First-principles data

Crystal; Space group; Case; Method; Remark; Result; expt.
ordered Si0.625Ge0.375N2; #2; -; PET-OMat-S (machine-learned potential); -; volume per atom 8.0 Å³/atom; -
CdBeSi2P4; #40; -; optB86b-vdW; -; average DOS within approximately ±0.4 eV of the Fermi level 0.137 states/eV per atom; -
3R-WSe2; -; -; GFN1-xTB (tight binding); doubtful: it relaxed to a cell whose proportions differ from the given one's by over 8%; "elastic constant C44 18.20 GPa; Poisson's ratio (Hill) 0.206"; -
Sc5Si2Sb; #69; neutral Si on the Sb site (Si_Sb), 32-atom cell, from the pure elements; PBEsol; -; formation enthalpy 0.56 eV; -
Sn2AsTe; #164; substitutional Cl impurity at the Te site (Cl_Te) (site 2 of 2), 1 in 9; LDA; doubtful: it includes the strain energy of another functional's geometry; substitutional energy -1.01 eV; -
AuBa2Se; #63; (001)-oriented surface, 11.8 Å film; HSE06; doubtful: it includes the strain energy of another functional's geometry; γ_surf 0.53 J/m^2; -
Ga3In4As4Sb3; #160; substitutional Te impurity at the As site (Te_As) (next to 4 Ga), 25% Te; r2SCAN; doubtful: the k-mesh, or the interpolation on it, may be too coarse; ⟨dNN⟩ (dopant site, 4-fold coordination) 2.773 Å; -
Sr7H12Br2; #174; substitutional Cl impurity at the Br site (Cl_Br) (15-fold site), 1 in 6; CAM-B3LYP; -; "calculated max. energy gap near EF 8.153 eV; calculated E_gap (HOMO-LUMO) 8.153 eV"; -
LiO; #187; -; r2SCAN50; -; calculated bandgap energy 8.44 eV; LiO (P63/mmc): optical gap 3.0 eV (powder, 295 K, UV/Vis diffuse reflectance)
VRuIrGa; F-43m; -; vdW-DF-cx; -; "average DOS within approximately ±0.2 eV of the Fermi level 1.032 states/eV per atom; avg. Fermi velocity vF 1.561 10⁵ m/s; spin polarization near the Fermi level 78.44 %; maximum local spin moment 0.896 μB"; -
PbGe3; #122; -; r2SCAN; -; "crystal density 6.552 g/cm3; mean nearest-neighbor separation 2.541 Å; cell length a 6.018 Å; c-axis length 11.90 Å; mean separation ⟨d⟩ between lead and its 4 closest neighbors 2.724 Å"; -
MgCu3Zn2; -; (10-10) film, about 11 Å thick, with Ni for the outermost Cu; HSE06; -; average DOS within approximately ±0.2 eV of the Fermi level 0.285 states/eV per atom; -